According to BEEF-vdW, GeN8Si4Zr [I-4] has a lowest q = 0 optical phonon frequency ν_opt (minus sign if imaginary) of 74.49 cm-1.
At the HSE06 level, NTa3Zn [Cmcm] (P = 2 GPa) shows a calculated electronic band gap of 0.0 eV.
At the PBEsol level, PtRuW2 [Pmmm] shows a lowest q = 0 optical phonon frequency ν_opt (minus sign if imaginary) of 103.0 cm-1.
At the HSE06 level, LaVO3 (lanthanum vanadite) [Imma] shows a calculated electronic band gap of 2.5 eV. Experimentally, LaVO3 (Pnma) has an optical gap of 1.1 eV (at an unstated temperature).
According to r2SCAN, Cr3Ru [Cmcm] (remark: doubtful) has a calculated electronic band gap of 0.0 eV. As measured, Cr3Ru (Cr3Si type, Pm-3n) has a band gap of 0 eV (a metal, no gap).
According to r2SCAN-L, NbPtAg3Pd [Pm] (Amm2 order) (remark: doubtful: it includes the strain energy of another functional's geometry) has an E − E(Pm ordering) of -5.423 meV atom⁻¹.
At the r2SCAN level, BiKO6Sn2 [R3] shows a calculated Eg (direct) of 2.859 eV.
At the revM11 level, Pb2CaB6O12 [R-3] (-0.75% biaxial strain in the (0001) plane) shows a calculated Eg (direct) of 10.82 eV.
According to PET-OMAD-S (machine-learned potential), Pt4AgPdGe2 [Cm] has an average volume per atom of 15 A^3/atom.
At the r2SCAN level, ordered LiIn0.5Ga0.5Te2 [I-42m] (remark: doubtful) shows a me* of 0.16 m_e.
According to GW (G₀W₀@r2SCAN), cubic antiperovskite Ca3OSn (ε_biax = +0.75% in the (110) plane) has a calculated Eg (direct) of 0.780 eV.
At the PBEsol level, VO2 [Fm-3m] (on the lattice of WO2) shows a bulk modulus K of 157 GPa. In the lab, VO2 (monoclinic M1, P21/c) shows a bulk modulus of 213 GPa (300 K, high-pressure powder XRD).